Calculated properties

HfTcB₂ (space group Pnma) / r2SCAN meta-GGA / bulk modulus B0: 259 GPa
Pb4ZrTi3O12 (space group I4mm) / r2SCANh / V/N: 13.3 A^3/atom
CaNb2O6 (space group Pbcn) / Boltzmann equation in the hybrid HSE06 / coherence fraction κC/κL at 300 K (HSE06, BTE): 15.00 % / ratio of largest to smallest principal lattice thermal conductivity at 300 K from the phonon Boltzmann equation at the HSE06 level: 1.95 / HSE06 lattice thermal conductivity along the least conductive direction at 300 K: 2.86 W/m-K / average fractional linewidth Γ/ω at T = 300 K from the HSE06 phonon BTE: 2.10 % / average κL at 300 K (HSE06, BTE): 3.79 W/m-K
AgGe₃Te₄(201̄) slab (space group Pm) / r2SCAN meta-GGA / surface energy σ: 0.30 J/m²
ZrTiTe₄ (space group P2/m) / Ziman's formula (on r2SCAN's electron-phonon coupling, with PBEsol's spin-orbit correction) / phonon-limited TCR at 300 K (r2SCAN, including any SOC correction): 0.346 % per K
MnFeCo₆ (space group Amm2) / r2SCAN meta-GGA / V/N: 11.3 A^3/atom
Li₂SiSe₃ (space group Cmc2₁) / r2SCAN+D4 / enthalpy of formation: -1.00 eV atom⁻¹
Mg₂Rh₃Al (space group Cmmm), gap: HSE06 / Meep, on r2SCAN / mask's best-focus shift between two pitches: 7.6 nm / dense L/S contrast of the mask: 96.4 %
Zn₂SnSiP₄ (space group I4̄) / r2SCAN meta-GGA / r2SCAN Boltzmann-transport lattice thermal conductivity κl along the best-conducting direction at 300 K: 28.95 W/m-K
AcGaO₃ (space group Pm3̄m), gap: HSE06, wavelength: 365, thickness: 500 / r2SCAN with independent particles and HSE06's gap, at long wavelengths / index of refraction n(λ → ∞) at the independent-particle level: 2.04 / static birefringence Δn (IPA): 0.000
HgCd₂Se₃ (space group Cc) / strained cells' levels (r2SCAN, without spin-orbit coupling) / deformation potential constant E1 for electrons: 4.2 eV
ThRe2Si2 (space group Imma) / phonons alone in r2SCAN, at 300 K / electron MFP at 300 K from r²SCAN: 5.4 nm
TiFeNi₆ (space group P4/mmm) / r2SCAN+DMFT at 600 K with a fixed double counting, paramagnetic, with an assumed rate for phonons / dc resistivity ρ at T = 600 K (DMFT): 161 μΩ·cm
kesterite-type CZGS / strained cells' levels (r2SCAN, without spin-orbit coupling) / deformation potential constant E1 for electrons: 6.7 eV
Ag₂SnSe₂S (space group Cmc2₁) / r2SCAN+rVV10 / V/N: 26.1 A^3/atom
Rh₂HfSi (space group Cmcm) / r2SCAN, for the best-conducting or the mean polarisation (remark: above a zero of ε1 at 1.22 eV that is too damped to count) / Epl of the lowest plasmon mode (best-conducting or average polarization): 20.45 eV
GaSiO3 (space group C2/c) / r2SCAN meta-GGA / bulk modulus B0: 131 GPa
GaAl₃N₄ (space group Pm) / G0W0 with spin-orbit coupling / computed bandgap: 5.56 eV [expt.: Al0.75Ga0.25N (alloy, wurtzite, P63mc): band gap 5.25 eV (film, 300 K, deep-UV photoluminescence)]
beta-digallium triselenide, temperature: 300 / HSE06 hybrid DFT / κph at 300 K along the most thermally conductive direction, from the BTE at the HSE06 level: 6.31 W/m-K / mean phonon thermal conductivity κph at 300 K for isotopically pure material (Boltzmann transport, HSE06): 5.26 W/m-K / four-phonon scattering fraction for heat-carrying phonons at 300 K (BTE, HSE06): 11.0 % / phonon MFP at 50% of cumulative κL at 300 K from the HSE06 Boltzmann transport equation: 85.9 nm / lattice thermal conductivity along the a axis at 300 K from the Boltzmann transport equation with HSE06: 5.54 W/m-K / lattice thermal conductivity κb at 300 K from HSE06 BTE calculations: 4.37 W/m-K [expt.: Ga2Se3 (phase not stated): thermal conductivity 0.5 W/(m K) (298 K)]
Li2MgGeO4 (space group Pc) / AMSET without the carriers' screening of phonons (r2SCAN's bands fitted to HSE06's, with spin-orbit coupling) / fraction of hole scattering due to polar phonons in the pure crystal at 900 K: 80 % / AMSET p-type PF_best/PF_worst at 900 K and the optimal doping for the best axis: 2.4 / (S²σ)_max for hole doping along the highest-PF axis (AMSET, T = 900 K): 1.6 μW/(cm K²) / p-type conductivity at p = 10¹⁹ cm⁻³ and 900 K (AMSET): 0.00 S/cm / AMSET carrier mobility at a p-type doping level of 10¹⁹ cm⁻³ and T = 900 K: 0.0 cm²/(V s)
InAl₂P₃ (space group Imm2) / r2SCANh / computed minimum vertical gap between the valence and conduction bands: 2.44 eV / bandgap calculated with spin–orbit coupling (SOC): 2.30 eV / crystal density: 3.29 g cm⁻³ / decomposition energy ΔEd (compound minus competing phases): 6 meV per atom
Zr₂PdSb₃ (space group P4̄m2) / rev-vdW-DF2 / crystal density: 8.09 g cm⁻³ / decomposition energy ΔEd (compound minus competing phases): 54 meV per atom / total DOS at the Fermi energy: 0.51 per eV per atom
NaCl-type yttrium monoarsenide / r2SCAN+rVV10 / bulk modulus B0: 84 GPa
ScInSe₃ (space group Cmc2₁) / r2SCAN+rVV10 / enthalpy of formation: -1.26 eV atom⁻¹